Computed values

crystal; space group; system; functional; remark; calculated band-gap energy [eV]; experiment
PtNi2Ag3O6; C2/m; -; HSE06; -; 0.00; -
AuSb2S2; P21/m; freestanding sheet, N = 2 layers; HISS; -; 0.00; -
GeO; Imm2; freestanding sheet, layer number N = 1; HSE06; -; 3.82; -
MgZn3O4(010) surface; P21/m; 4.5 Å thick film; HSE06; -; 1.04; Mg0.25Zn0.75O (alloy, wurtzite, P63mc): band gap = 3.8 eV (film, 300 K, optical absorption)
CdZn2Se3(10-10) surface; P31m; 18.4 Å thick film; HSE12s+SOC; -; 2.33; -
In2Te3; R-3c; -; HSEsol; -; 0.00; In2Te3 (α, F-43m): band gap = 1.1 eV (298 K)
WMoO6; Pm; freestanding sheet, N = 2 layers; HSE06; -; 1.94; -
Zr3CoBi(001) surface; P21/m; 13.9 Å thick film; HSEsol; -; 0.00; -
VRuNiGa(100) surface; I-4m2; 3.8 Å thick film; r2SCAN; -; 0.00; -
GaS; C2/m; -; GLLB-SC; -; 3.09; GaS (β): band gap = 2.5 eV (indirect)
Ta3In2Se6; R32; -; PBEsol; -; 0.00; -
TiVO4; P21/m; (010) surface, 11.0 Å film; LDA+U; -; 0.76; -
La3As2S(100) surface; Immm; 8.5 Å thick film; r2SCAN+SOC; -; 0.00; -
AgNbO3; P21/c; -; r2SCANh; -; 2.83; AgNbO3 (phase not stated): band gap = 2.9 eV
alpha-PbO2-type SnO2(110) surface; -; 7.3 Å thick film; HSE06; -; 3.14; SnO2 (Pbcn): band gap = 3.74 eV (film, optical transmission)
Ni3GeSi; -; (11-20) thin film, roughly 8 angstroms thick, using the ordered phase's crystallographic axes, outermost germanium atoms replaced by palladium; r2SCAN; -; 0.00; -
Zr2NiCu; P21/m; (001) surface, 17.8 Å film; HSE06; -; 0.00; -
TaNb3O10; Pm; -; HSE06; -; 4.01; -
UAs; Fm-3m; -; HSE06; -; 0.00; band gap = 0 eV (a metal, no gap)
FeRh4; I4/mmm; -; HSE06; not the ground state; 0.00; -
Y4BSe2S; Cmmm; -; PBEsol; -; 0.00; -
YNiCuSi2; I-4m2; -; r2SCAN; -; 0.00; -
NdNi2P2; I4/mmm; -; r2SCAN; -; 0.00; -
CaZrO3; Cmcm; (010) surface, 10.3 Å film; PBEsol; -; 1.92; -
Ta2Ti2Cu3; P3m1; -; HSEsol; -; 0.00; -
SrYZn2Ga2; P-3m1; (11-20) surface, 6.7 Å film; HSE06; -; 0.00; -
Pt4CuSn(010) surface; C2/m; 9.4 Å thick film; HSE12s; -; 0.00; -
AsNbO4; P-1; freestanding sheet, layer number N = 1; r2SCAN+D3(BJ); -; 3.31; -
VSiGe; P3212; -; LDA; -; 0.00; -
YHfP2; -; (11-20) thin film, film thickness ~8 Å, plane indexed on the ordered lattice; HSE12s; -; 0.00; -
InGa3P2As2; Cm; -; B3LYP; -; 1.74; -
TiGa; I41/amd; -; PBEsol; -; 0.00; -